Q: What does r²SCAN+rVV10 give for Na5AuF4 in R-3m?
A: The heat of formation is -2.38 eV/atom.

Task: estimate the HSE06 result for LiBaTaO4 in I-4.
Answer: calculated minimum direct band gap 6.39 eV, D_calc 5.53 g cm⁻³ and energy above the lowest-energy combination of other phases 77 meV/atom

Q: What does HSE06 give for KMnHO in I2_12_12_1?
A: The calculated minimum direct band gap is 3.53 eV.

Task: estimate the r²SCAN result for thallic fluoride in R-3c.
Answer: magnetic moment 0.00 μB/atom

Task: estimate the r²SCAN result for CsCd3AlTe5 in Cm.
Answer: heat of formation -0.68 eV/atom

Task: estimate the r²SCAN+rVV10 result for GeMoN2S in P3m1.
Answer: magnetic moment 0.00 μB/atom

Q: What does r²SCAN give for MnCu in P4/mmm?
A: The V/N is 12.9 Å³/atom.

Task: estimate the vdW-DF-cx result for SbAsP2Se6 in P1.
Answer: heat of formation -0.08 eV/atom

Task: estimate the HSE06 result for CaBeF4 in I41/a.
Answer: calculated minimum direct band gap 10.49 eV

Measurements on Li2VSiO5 (P4/nmm) find an ordered moment of 0.55 μB (powder, for V, 1.5 K, polarised neutron diffraction).
Q: What does PBEsol give for lithium vanadyl silicate in P4/nmm?
A: The largest local moment is 0.66 Bohr magnetons, the μ0M is 0.00 T and the magnetic energy difference ΔE = E_other − EFM (lowest-energy other order) is -2 meV per magnetic atom.

Q: What does r²SCAN+U give for SrNiSi2O6 in I4/m?
A: The largest local moment is 1.62 Bohr magnetons and the μ0M is 0.17 T.

Q: What does G₀W₀@r²SCAN give for Co(IO3)3 in P63 (start: r²SCAN)?
A: The minimum over k of Ec(k) − Ev(k) in r2SCAN-based G0W0 is 3.08 eV and the Eg,dir − Eg (G0W0 on r2SCAN) is 0.02 eV.

Q: What does r²SCAN+rVV10 give for lanthanum yttrium sulfide in Cmcm?
A: The magnetic moment is 0.00 μB/atom.

Q: What does r²SCAN give for Hf2WRe3 in P63/mmc?
A: The D_calc is 17.47 g cm⁻³, the cohesion energy is 7.60 eV/atom and the N(EF) is 0.803 per eV per atom.

Q: What does r²SCAN give for HfAuAl in P4122 (no spin)?
A: The heat of formation is -0.54 eV/atom.

Q: What does r²SCAN give for TlMoO3 in Fd-3m?
A: The V/N is 14.5 Å³/atom.